ScZnAlO4 (space group R3m) (-2% biaxial strain in the (0001) plane) was studied in MACE-MPA-0 (machine-learned potential), where its volume equals 11 Å3/atom.
Within PET-OMat-S+D3(BJ) (machine-learned potential), ordered Hf$_{0.5}$Zr$_{0.5}$O$_2$ (space group P-4m2) is found to have a volume of 11 Å3/atom.
Within DFT-PBE, B$_2$NP (space group R3m) is found to have a volume of 9 Å3/atom.
Within MACE-MPA-0 (machine-learned potential), Zn4S3Te (space group P3m1) is found to have a volume of 22 Å3/atom.
ThCr2Si2-type LaCo$_2$P$_2$ (space group I4/mmm) was studied in DFT-PBEsol, where its volume equals 15 Å3/atom.
ordered In$_{0.5}$Ga$_{0.5}$N (space group P3m1) (+2.4% uniaxial deformation along [0001]) was studied in PBE+D3, where its volume equals 14 Å3/atom.
Within rev-vdW-DF2, MgPbO$_2$ (space group P4mm) is found to have a volume of 16 Å3/atom.
Within SevenNet-l3i5 (machine-learned potential), ordered PdGe$_{0.25}$Si$_{0.75}$ (space group R3) is found to have a volume of 15 Å3/atom.
ZrSi$_5$N$_8$ (space group Pm) was studied in DFT-PBEsol, where its volume equals 11 Å3/atom.
Li$_7$NbO$_6$ (space group R3) (biaxially strained by +3% in the (10-10) plane) was studied in DFT-PBEsol, where its volume equals 10 Å3/atom.
V$_3$Pb (space group P6$_3$/mmc) (biaxially strained by +0.5% in the (0001) plane) was studied in DFT-PBEsol, where its volume equals 16 Å3/atom. Experimentally, unstrained V3Pb (Pm-3n) has a volume of 15.04 Å³/atom (diffraction).
Within DFT-PBEsol, ThZr$_2$O$_6$ (space group C2/m) is found to have a volume of 14 Å3/atom.